First-principles data

HSE06 predicts that a P_{Se} center in Cd2Hg2S3Se (space group Pm) (1/4 substitution) has a calculated widest gap near the Fermi level of 0.791 eV and a calculated gap between filled and empty levels of 0.000 eV.
vdW-DF2 gives Ga substituting for Ge (next to 1 S and 5 Te) in Ge6SSeTe4 (space group Pm) (1 in 24) (remark: doubtful: it relaxed to a cell whose proportions differ from the given one's by over 8%) a calculated widest gap near the Fermi level of 0.486 eV and a calculated gap between filled and empty levels of 0.000 eV.
HISS gives Ti4Pt3NiGe4 (space group R3m) a calculated widest gap near the Fermi level of 1.274 eV and a calculated gap between filled and empty levels of 1.274 eV.
DD-RSH-CAM predicts that ScMnF5 (space group C2/c) has a calculated widest gap near the Fermi level of 9.854 eV, a calculated gap between filled and empty levels of 9.854 eV and a largest spin moment on one atom of 4.483 μB.
In experiments on undoped GaSe (R3m), the band gap is 2.0 eV. MGGAC predicts that W substituting for Se (site 1 of 2) in gamma-GaSe (space group R3m) (1 in 14) has a calculated widest gap near the Fermi level of 0.760 eV and a calculated gap between filled and empty levels of 0.000 eV.
In experiments on TiO2 (Pbcn), the band gap is 3.18 eV (powder, nanostructure, valence-loss EELS and UV-VIS diffuse reflectance). r2SCAN predicts that a Ce_{Ti} center in columbite TiO2 (1/8 substitution) has a calculated widest gap near the Fermi level of 2.345 eV and a calculated gap between filled and empty levels of 2.345 eV.
PBEsol gives a Cu_{i}^{×} center in Cs2CaCd2S4 (space group C2/m) (36-atom host supercell) (remark: doubtful: it relaxed to a cell whose proportions differ from the given one's by over 8%) a calculated widest gap near the Fermi level of 1.466 eV and a calculated gap between filled and empty levels of 0.000 eV.
HSE06 predicts that a neutral Sn vacancy in HfSn2GeO8 (space group Cmmm) (24-atom cell) has a calculated widest gap near the Fermi level of 1.189 eV, a calculated gap between filled and empty levels of 0.714 eV, a net spin moment of the cell of 4 μB and a largest spin moment on one atom of 0.956 μB.
TASK gives In6TeO12 (space group R-3) a calculated widest gap near the Fermi level of 2.726 eV and a calculated gap between filled and empty levels of 2.726 eV.
In the lab, undoped Li2O (Fm-3m) shows a band gap of 8.0 eV (single crystal). DD-r2SCANH predicts that Pd substituting for Li (3-fold site) in Li2O (space group Pnma) (12.5% Pd) has a calculated widest gap near the Fermi level of 3.398 eV, a calculated gap between filled and empty levels of 3.398 eV, a net spin moment of the cell of 1 μB and a largest spin moment on one atom of 0.787 μB.
r2SCAN+D3(BJ) gives Te4O9 (space group R-3) a calculated widest gap near the Fermi level of 2.811 eV and a calculated gap between filled and empty levels of 2.811 eV.
r2SCAN+D4 predicts that a v_{Al}^{×} center (site 3 of 3) in Ga5Al3As4Sb4 (space group Cm) (32-atom host supercell) has a calculated widest gap near the Fermi level of 0.329 eV and a calculated gap between filled and empty levels of 0.000 eV.